Zr4Ti2Zn3C3 (C2/c, No. 15) by DFT (r2SCAN) => V/N 15.6 A^3/atom
ZrIr2 (Fd-3m) by DFT (r2SCAN) => V/N 16.8 A^3/atom; vs experiment: volume 16.61 Å³/atom (diffraction)
TlDy2CuS4 (Cmcm, No. 63) by DFT (r2SCAN) => V/N 22.9 A^3/atom
AgMnCrCl6 (P-31c, No. 163) by r²SCAN+U => V/N 22.6 A^3/atom
Ca2(O2)Cl3 (C2/m, No. 12) by DFT (r2SCAN) => V/N 22.0 A^3/atom
BaPtBiAs (Cmcm, No. 63) by r²SCAN+rVV10 => V/N 26.5 A^3/atom
URuSb (P-62m, No. 189) by DFT (r2SCAN) => V/N 21.1 A^3/atom
ordered VW0.5Mo0.5 (P4/mmm, No. 123) by DFT (r2SCAN) => V/N 14.3 A^3/atom
NiPt5Zn2 (Pbam, No. 55) by DFT (r2SCAN) => V/N 14.2 A^3/atom
Cu2Au6Ge (C2/m, No. 12) by DFT (r2SCAN) => V/N 16.3 A^3/atom
LaPdZn (P-62m, No. 189) by DFT (r2SCAN) => V/N 21.8 A^3/atom
Ba2AmWO6 (C2/m, No. 12) by r²SCAN+U => V/N 15.5 A^3/atom
Mg5NiPd4 (P4/mmm, No. 123) by DFT (r2SCAN) => V/N 15.3 A^3/atom
Tl3TeCl (C2/m, No. 12) by r²SCAN+rVV10 => V/N 32.8 A^3/atom
BaHf2CuAs4 (Cmcm) by DFT (r2SCAN) => V/N 22.8 A^3/atom
Mg6IrZn12 (R-3, No. 148) by DFT (r2SCAN) => V/N 16.4 A^3/atom
ordered FeTe0.75Se0.25 (P1, No. 1) by r²SCAN+rVV10 => V/N 24.0 A^3/atom
Ca2AuP (R-3m, No. 166) by r²SCAN+rVV10 => V/N 26.1 A^3/atom
C11H18Cl2N4OPdS (P-1, No. 2) by r²SCAN+rVV10 => V/N 10.5 A^3/atom
Mg5Rh4Ir (P4/mmm, No. 123) by DFT (r2SCAN) => V/N 14.8 A^3/atom
HfTiCSe (P-6m2, No. 187) by DFT (r2SCAN) => V/N 14.7 A^3/atom
CaNiOs2O8 (Cmmm, No. 65) by r²SCAN+U => V/N 11.6 A^3/atom
EuAgMo2O8 (I-4, No. 82) by DFT (r2SCAN) => V/N 13.2 A^3/atom
HfMn4Al (F-43m, No. 216) by DFT (r2SCAN) => V/N 14.3 A^3/atom